Task: estimate the SevenNet-0 (machine-learned potential) result for Mg4RhPd2Ag in R-3m (remark: without LO-TO splitting).
Answer: highest phonon wavenumber at q = 0 (without LO–TO splitting) 248 cm^-1

Q: What does PET-MAD-S 1.6 (machine-learned potential) give for Sn2Hg2S3Te in R3m?
A: The volume is 32.8 Å^3/atom.

Q: What does PET-OMat-S (machine-learned potential) give for BeHg$_{4}$S$_{2}$Se$_{3}$ in Imm2?
A: The volume is 26.1 Å^3/atom.

Task: estimate the DFT (PBEsol) result for Sn2Cd3S3Se2 in Imm2.
Answer: conduction-band effective mass 0.29 m_e

Task: estimate the hybrid DFT (HSE06) result for Ti2Cr2CN3 in Cmm2 (+1% uniaxial strain along [001]).
Answer: maximum spin magnetic moment on a single atom 2.691 μ_B

Q: What does HSE03 give for Ti2Co in I4/mmm (+2.4% uniaxial strain along [110])?
A: The near-Fermi-level density of states (DOS, window half-width ≈ 0.2 eV) is 0.611 states/eV per atom, the spin polarisation of the electronic states near the Fermi level is 15.28 %, the maximum spin magnetic moment on a single atom is 1.683 μ_B, the energy difference ΔE with respect to the unstrained lattice is 5.229 meV per atom and the uniaxial stress (+ tensile, − compressive) is 4.543 GPa.

Q: What does PBEsol0 give for MgS$_{3}$TeZn$_{3}$ in P3m1 (strained +6.75% in shear between [0001] and [1$\bar{1}$00])?
A: The theoretical direct gap E$_{g}$,dir is 1.911 eV.

Q: What does DFT (r2SCAN) give for Ca$_{3}$Y in Cmmm?
A: The largest Ca–ligand distance in the first coordination shell is 4.448 angstrom.

Q: What does DFT (PBEsol) give for CuNi$_{2}$Sn$_{4}$ in R$\bar{3}$m (under biaxial strain of +1% in the (0001) plane)?
A: The volume is 18.6 Å^3/atom.

Task: estimate the DFT (r2SCAN) result for NbRu$_{3}$ in P6$_{3}$/mmc.
Answer: crystallographic density D$_{x}$ 11.32 g/cm^3, avg. NN distance r$_{NN}$ 2.701 angstrom, unit-cell parameter a 5.551 angstrom, c-axis length 4.353 angstrom and average nearest-neighbor distance at the 12-coordinate Ru site 2.738 angstrom

Q: What does AM05 give for LaZn$_{5}$ in F$\bar{4}$3m?
A: The near-Fermi-level density of states (DOS, window half-width ≈ 0.2 eV) is 0.410 states/eV per atom.

Q: What does DFT (r2SCAN) give for Co$_{13}$Ti$_{3}$ in P$\bar{6}$m2 (P = 4 GPa) (remark: doubtful)?
A: The dilatation ΔV/V is -1.898 %.

Task: estimate the DFT (PBEsol) result for Ag$_{6}$GaHg in P4/mmm.
Answer: lowest q = 0 optical phonon frequency ν$_{opt}$ (minus sign if imaginary) 64.05 cm^-1

Q: What does PET-OMat-S (machine-learned potential) give for CoPdSi4 in P4/mmm?
A: The compression modulus is 132 GPa.

Task: estimate the MACE-MPA-0 (machine-learned potential) result for C$_{4}$Nb$_{2}$SiZr in P3m1 (remark: without LO-TO splitting).
Answer: highest phonon wavenumber at q = 0 (without LO–TO splitting) 651 cm^-1

Task: estimate the MS-PBEl result for BaEuCu2Se2F2 in P4mm.
Answer: maximum spin magnetic moment on a single atom 6.641 μ_B and median optical transition energy 4.320 eV

Q: What does PBEsol+SOC give for AuInSTe in R3m (remark: doubtful)?
A: The avg. Fermi velocity v$_{F}$ is 3.659 10⁵ m/s.

Q: What does PBEsol+DMFT give for Co$_{4}$Fe$_{8}$Ge$_{3}$Pb in P$\bar{4}$3m?
A: The largest lasting magnetic moment of any d shell in the paramagnetic regime is 2.528 μ_B and the largest instantaneous d-electron local moment is 2.729 μ_B.

Task: estimate the DFT (PBEsol) result for AgPdSn in F$\bar{4}$3m.
Answer: volume 20.1 Å^3/atom

Task: estimate the PET-OMAD-S (machine-learned potential) result for Nb3TiC2Sn2 in P3m1 (remark: without LO-TO splitting).
Answer: highest phonon wavenumber at q = 0 (without LO–TO splitting) 632 cm^-1

Q: What does EAM (force field) give for Ag$_{2}$Al$_{5}$Cu in Cmmm ((010) in-plane biaxial strain of -2.25%, no out-of-plane cell relaxation)?
A: The energy difference ΔE with respect to the unstrained lattice is 12.70 meV per atom and the average of the two in-plane principal stresses (tension taken as positive) is -5.833 GPa.

Task: estimate the r²SCAN+D3(BJ) result for PtSe$_{6}$SnTi in P3m1 (ε_[1$\bar{1}$00] = -1%, uniaxial).
Answer: onset energy of strong light absorption (abs. coeff. 10/μm) 1.342 eV, optical reflectance for 589 nm light 43.98 %, optical constant n at 589 nm 3.806, 589 nm extinction coefficient 2.019, optical constant n at 193 nm 2.332 and 193 nm extinction coefficient 2.032

Q: What does r²SCAN+D3(BJ) give for PbLi4P2 in Cmmm (on the lattice of CaLi4P2)?
A: The avg. NN distance r$_{NN}$ is 2.473 angstrom and the average nearest-neighbor distance at the 16-coordinate Pb site is 3.132 angstrom.

Task: estimate the GFN1-xTB (tight binding) result for Al$_{4}$As$_{3}$Sb in R3m (ε_[0001] = +2%, uniaxial).
Answer: energy difference ΔE with respect to the unstrained lattice 2.633 meV per atom and uniaxial stress (+ tensile, − compressive) 1.856 GPa

Task: estimate the r²SCAN+D3(BJ)-ATM result for Cu3Al2GaSe6 in C2.
Answer: theoretical band-gap energy 1.02 eV

Q: What does OFR2 give for Co$_{3}$NiSi$_{4}$Zr$_{4}$ in Pm?
A: The near-Fermi-level density of states (DOS, window half-width ≈ 0.4 eV) is 0.686 states/eV per atom.

Q: What does hybrid DFT (HSE06) give for Cu2HgSiS4 in I-42m?
A: The onset energy of strong light absorption (abs. coeff. 10/μm) is 2.969 eV, the optical reflectance for 589 nm light is 21.83 %, the optical constant n at 589 nm is 2.749, the 589 nm extinction coefficient is 0.112, the optical constant n at 193 nm is 2.140 and the 193 nm extinction coefficient is 1.335.

Q: What does DFT (r2SCAN) give for Sn3P4 in P-43m?
A: The crystallographic density D$_{x}$ is 4.510 g/cm^3, the avg. NN distance r$_{NN}$ is 2.544 angstrom, the unit-cell parameter a is 5.612 angstrom and the average nearest-neighbor distance at the 4-coordinate Sn site is 2.544 angstrom.

Q: What does DFT (r2SCAN) give for B$_{4}$Nb$_{3}$ in Immm (+3.6% strain along [100], no Poisson relaxation)?
A: The near-Fermi-level density of states (DOS, window half-width ≈ 0.2 eV) is 0.283 states/eV per atom, the energy difference ΔE with respect to the unstrained lattice is 22.32 meV per atom and the uniaxial stress (+ tensile, − compressive) is 18.38 GPa.

Task: estimate the GAM result for Al$_{2}$AsIn$_{3}$N$_{4}$ in Imm2 (under biaxial strain of +1.6% in the (001) plane).
Answer: volume 16.4 Å^3/atom

Task: estimate the HSE06+D3 result for CO$_{2}$ in P4$_{2}$/mnm (P = 1 GPa) (remark: without LO-TO splitting).
Answer: highest phonon wavenumber at q = 0 (without LO–TO splitting) 2434 cm^-1
In the lab, CO2 (alpha-CO2 (cubic), Pa-3) shows a highest zone-centre phonon of 2344 cm⁻¹ (film, 65 K, infrared transmission spectroscopy).

Task: estimate the DFT (r2SCAN) result for InPd$_{6}$V in P4/mmm.
Answer: unit-cell parameter a 3.926 angstrom, c-axis length 7.906 angstrom, crystallographic density D$_{x}$ 10.96 g/cm^3 and avg. NN distance r$_{NN}$ 2.734 angstrom